Task: estimate the AM05 result for AlB2-type titanium diboride (space group P6/mmm, no. 191) (+2.4% biaxial strain in the (10-10) plane) (remark: without LO-TO splitting).
Answer: highest-frequency Γ mode without LO–TO splitting 905 cm-1

Task: estimate the LDA result for rhombohedral In4Se3S (space group R3m, no. 160) (at 2 GPa) (remark: without LO-TO splitting).
Answer: highest-frequency Γ mode without LO–TO splitting 279 cm-1

Q: What does r2SCAN give for rhombohedral zinc metasilicate (ZnSiO3) (space group R3c, no. 161) (remark: without LO-TO splitting)?
A: The highest-frequency Γ mode without LO–TO splitting is 842 cm-1.

Task: estimate the PBEsol result for trigonal SrLaPt2Zn2 (space group P-3m1, no. 164) (remark: without LO-TO splitting).
Answer: highest-frequency Γ mode without LO–TO splitting 193 cm-1

Task: estimate the vdW-DF-cx result for NbIrGe (space group P-6m2) (remark: without LO-TO splitting).
Answer: highest-frequency Γ mode without LO–TO splitting 258 cm-1

Task: estimate the r2SCAN result for trigonal CsTlTiF6 (space group P312, no. 149) (remark: without LO-TO splitting).
Answer: highest-frequency Γ mode without LO–TO splitting 587 cm-1

Task: estimate the PBEsol result for orthorhombic scandium disilicide (ScSi2) (space group Cmcm, no. 63) (remark: without LO-TO splitting).
Answer: highest-frequency Γ mode without LO–TO splitting 434 cm-1

Task: estimate the r2SCAN result for orthorhombic Sr4NiPtCu2P4 (space group Imm2, no. 44) (remark: without LO-TO splitting).
Answer: highest-frequency Γ mode without LO–TO splitting 320 cm-1

Task: estimate the PBEsol result for orthorhombic Sr2OIBr (space group Ima2, no. 46) (remark: without LO-TO splitting).
Answer: highest-frequency Γ mode without LO–TO splitting 461 cm-1

Task: estimate the PET-OMAD-S (machine-learned potential) result for trigonal CaScAu2Ga2 (space group P-3m1, no. 164) (at 2 GPa) (remark: without LO-TO splitting).
Answer: highest-frequency Γ mode without LO–TO splitting 226 cm-1

Q: What does MACE-MPA-0 (machine-learned potential) give for hexagonal Nb3W3Ge2Si (space group P-62m, no. 189) (remark: without LO-TO splitting)?
A: The highest-frequency Γ mode without LO–TO splitting is 467 cm-1.

Q: What does r²SCAN+D3(BJ) give for trigonal Au3PO4 (space group P-3m1, no. 164) (remark: without LO-TO splitting)?
A: The highest-frequency Γ mode without LO–TO splitting is 951 cm-1.

Q: What does PBEsol give for hexagonal Mg6InSn (space group P-6m2, no. 187) (remark: without LO-TO splitting)?
A: The highest-frequency Γ mode without LO–TO splitting is 258 cm-1.

Task: estimate the r2SCAN result for trigonal Mg2Cd4S3Se3 (space group P3m1, no. 156) (-1% biaxial strain in the (0001) plane) (remark: without LO-TO splitting).
Answer: highest-frequency Γ mode without LO–TO splitting 371 cm-1

Task: estimate the PBEsol result for rhombohedral Al6Si5 (space group R-3c, no. 167) (remark: without LO-TO splitting).
Answer: highest-frequency Γ mode without LO–TO splitting 433 cm-1

Q: What does PBEsol give for alpha-GeTe (space group R3m) (remark: without LO-TO splitting)?
A: The highest-frequency Γ mode without LO–TO splitting is 120 cm-1.
Experiment gives GeTe (R3m) a highest zone-centre phonon of 127 cm⁻¹ (rhombohedral ferroelectric, Raman scattering).

Q: What does PET-OMAD-S (machine-learned potential) give for tetragonal MoCuAl (space group I4mm, no. 107) (remark: without LO-TO splitting)?
A: The highest-frequency Γ mode without LO–TO splitting is 318 cm-1.

Task: estimate the PET-MAD-S 1.6 (machine-learned potential) result for Al5Sb3Se3 (space group Pmm2) (remark: without LO-TO splitting).
Answer: highest-frequency Γ mode without LO–TO splitting 405 cm-1

Q: What does SevenNet-l3i5 (machine-learned potential) give for tetragonal Y3Ru2In (space group P4/mmm, no. 123) (+1% biaxial strain in the (110) plane) (remark: without LO-TO splitting)?
A: The highest-frequency Γ mode without LO–TO splitting is 181 cm-1.

Q: What does r2SCAN give for rhombohedral In4Al3P4Sb3 (space group R3m, no. 160) (remark: without LO-TO splitting)?
A: The highest-frequency Γ mode without LO–TO splitting is 437 cm-1.

Q: What does r2SCAN give for cubic Ba2AuAs (space group Fm-3m, no. 225) (remark: without LO-TO splitting)?
A: The highest-frequency Γ mode without LO–TO splitting is 102 cm-1.

Q: What does r2SCAN give for rhombohedral NaNCO (space group R-3, no. 148) (remark: without LO-TO splitting)?
A: The highest-frequency Γ mode without LO–TO splitting is 2178 cm-1.

Task: estimate the PBEsol result for tetragonal SrAgLiGe2 (space group I-4m2, no. 119) (on the lattice of SrAgCuGe2) (remark: without LO-TO splitting).
Answer: highest-frequency Γ mode without LO–TO splitting 379 cm-1

Q: What does PBEsol give for tetragonal CaFe2Al3 (space group P4/mmm, no. 123) (+1.12% shear strain between [110] and [001]) (remark: doubtful: it relaxed to a cell whose proportions differ from the given one's by over 8%; without LO-TO splitting)?
A: The highest-frequency Γ mode without LO–TO splitting is 337 cm-1.